monoclinic PbGeSi2C2Sn2 in C2 was studied in DFT-r2SCAN, where its volume equals 19.4 Å³ per atom.
Within PET-OMat-S (machine-learned potential), monoclinic Hf5C4N in C2/m is found to have a volume of 12.4 Å³ per atom.
Pd2CuSn4 in R-3m was studied in PET-OMat-S (machine-learned potential), where its volume equals 21.5 Å³ per atom.
Within DFT-PBEsol, monoclinic NiRh2Pd2 in Cm is found to have a volume of 13.4 Å³ per atom.
Within EAM (force field), tetragonal AlW4Ta5 in P4/mmm is found to have a volume of 17.1 Å³ per atom.
ferroelectric orthorhombic HfO2 was studied in DFT-HSE06, where its volume equals 11.1 Å³ per atom. Measurements on HfO2 (P21/c) find a volume of 11.53 Å³/atom (diffraction).
Within PET-MAD-S 1.6 (machine-learned potential), tetragonal Be2RaP2 in I4/mmm is found to have a volume of 19.2 Å³ per atom.
Within WC, monoclinic Au3Sr2BaO6 in C2/m is found to have a volume of 20.3 Å³ per atom.
trigonal NaKRb2Cs2As2 in P3m1 was studied in DFT-PBEsol, where its volume equals 39.1 Å³ per atom.
trigonal PtNa2C6N6 in P-31m was studied in r²SCAN-L, where its volume equals 16.6 Å³ per atom.
Within DFT-PBEsol, tetragonal NbMnO4 in I-4m2 is found to have a volume of 11.9 Å³ per atom.
Within DFT-PBEsol, tetragonal HfTe4 in P4/mcc is found to have a volume of 30.0 Å³ per atom.
trigonal NiCo2Si3 in P-3m1 was studied in r²SCAN+rVV10, where its volume equals 10.4 Å³ per atom.
Cd2Hg2ZnSe3S2 in Cm was studied in MACE-MPA-0 (machine-learned potential), where its volume equals 27.5 Å³ per atom.
InCu3Ni2Sn2 in C2/m was studied in PET-OMat-S (machine-learned potential), where its volume equals 15.6 Å³ per atom.
Within DFT-HSE06, hexagonal Ga4Pt6CaSr in P6/mmm is found to have a volume of 18.1 Å³ per atom.
Within MACE-MPA-0+D3(BJ) (machine-learned potential), triclinic Ga3InTe2Se2 in P1 is found to have a volume of 28.5 Å³ per atom.
Within TM, Hf2VSi2Ge in Cmmm is found to have a volume of 15.8 Å³ per atom.
V5W3Sn in Imm2 was studied in DFT-PBEsol, where its volume equals 14.7 Å³ per atom.
HfSnS4 in Imma was studied in PET-MAD-S 1.6 (machine-learned potential), where its volume equals 23.4 Å³ per atom.
Within PET-OMAD-S (machine-learned potential), tetragonal AgTi3 in P4/nmm is found to have a volume of 16.6 Å³ per atom. As measured, AgTi3 (P4/mmm) has a volume of 17.31 Å³/atom (diffraction).
Within PET-MAD-S 1.6 (machine-learned potential), orthorhombic TaCa3N3 in Cmcm is found to have a volume of 16.9 Å³ per atom.
Within DFT-r2SCAN, monoclinic Ca5N2S2 in C2/m is found to have a volume of 20.6 Å³ per atom.
Within DFT-HSE06, monoclinic Pb3SSeTe in C2/m is found to have a volume of 30.1 Å³ per atom.